First-principles data

Within optB88-vdW, AlB<sub>5</sub>N<sub>6</sub> (Amm2) is found to have a computed minimum direct energy gap of 3.205 eV. Within hybrid DFT (HSE06), CSi<sub>5</sub>N<sub>8</sub> (F-43m) is found to have a computed minimum direct energy gap of 3.355 eV. Within DFT (PBE), C (Fd-3m) is found to have a computed minimum direct energy gap of 5.622 eV. Experiment gives it a smallest direct gap of 7.3 eV (diamond). 39R-SiC (+4.5% (0001) biaxial strain, out-of-plane dimension fixed) was studied in vdW-DF-cx, where its computed minimum direct energy gap equals 2.795 eV. Measurements on unstrained SiC (cubic, F-43m) find a smallest direct gap of 6.0 eV (300 K). Y<sub>3</sub>Sc<sub>4</sub>InN<sub>8</sub> (Pm) (at p = 3 GPa) was studied in LAK, where its computed minimum direct energy gap equals 1.076 eV. Within DFT (PBE), a 2D slab of MoSe<sub>2</sub> is found to have a computed minimum direct energy gap of 1.438 eV. InAl5Sb6 (C222) (+3.6% uniaxial strain along [100], other dimensions held) was studied in HSE06@PBE, where its computed minimum direct energy gap equals 1.477 eV. Pb<sub>4</sub>Zr<sub>2</sub>Sb<sub>2</sub>O<sub>13</sub> (Imm2) was studied in DFT (PBEsol), where its computed minimum direct energy gap equals 2.066 eV. CsRbCd<sub>2</sub>F<sub>6</sub> (Fm-3m) (+2% strain applied along the [111] axis) was studied in RPBE, where its computed minimum direct energy gap equals 3.346 eV. InGaAlAs<sub>3</sub> (Imm2) (-1% strain applied along the [010] axis) was studied in PBEsol+D3(BJ), where its computed minimum direct energy gap equals 0.183 eV. InGaAl₂N₄ (No. 111) (biaxial ε_∥ = +3%, (100) plane) was studied in HSE06@PBE, where its computed minimum direct energy gap equals 2.941 eV. Within HSE06@PBE, Sn<sub>2</sub>Ge<sub>2</sub>SSe<sub>3</sub> (Pm) is found to have a computed minimum direct energy gap of 1.500 eV. Within PBE0, CdI2-type SnSe<sub>2</sub> (ε<sub>biax</sub> = +2.4% in the (0001) plane) (remark: doubtful: the step to a band edge, which was taken from another method's bands, may not hold here) is found to have a computed minimum direct energy gap of 1.452 eV. Measurements on unstrained SnSe2 (CdI2 type, P-3m1) find a smallest direct gap of 1.97 eV (single crystal, 77 K, allowed direct transitions, optical absorption edge). Within PBE0@PBE, BiTaF<sub>8</sub> (Cmmm) (at p = 1.5 GPa) is found to have a computed minimum direct energy gap of 5.741 eV. Within GW (G0W0 from PBE), rutile GeO<sub>2</sub> (P4<sub>2</sub>/mnm) (relaxed from the rutile structure) is found to have a computed minimum direct energy gap of 3.265 eV. Experimentally, it has a band gap of 4.6 eV (rutile, single crystal, spectroscopic ellipsometry). GaAl<sub>2</sub>N<sub>3</sub> (P6<sub>3</sub>mc) was studied in HSE06@PBE, where its computed minimum direct energy gap equals 4.564 eV. Experimentally, GaAl2N3 (alloy, P63mc) has a band gap of 4.87 eV (film, optical transmittance and reflectance).